DFT results

r2SCAN predicts that Ga2Zr6SO [Fm-3m] has a volume of 19.3 Å³/atom.
SevenNet-0 (machine-learned potential) gives La4O3 [I4/mmm] a volume of 19.9 Å³/atom.
MACE-MPA-0 (machine-learned potential) predicts that KRuF2Cl2 [P4/mmm] has a volume of 21.7 Å³/atom.
Experimentally, unstrained TaMoN (P4/nmm) has a volume of 12.34 Å³/atom (diffraction). rSCAN gives TaMoN [P4/nmm] (under uniaxial strain of +2% in the [001] direction) a volume of 12.5 Å³/atom.
MACE-MPA-0 (machine-learned potential) predicts that V8Ta [I4/mmm] has a volume of 13.9 Å³/atom.
PBEsol predicts that Sc3Zn4Si4 [Immm] (-2.4% uniaxial strain along [010]) has a volume of 15.8 Å³/atom.
rev-vdW-DF2 predicts that HfSnS4 [C2/m] has a volume of 22.7 Å³/atom.
PBEsol gives Y6OsO12 [R-3] a volume of 13.2 Å³/atom.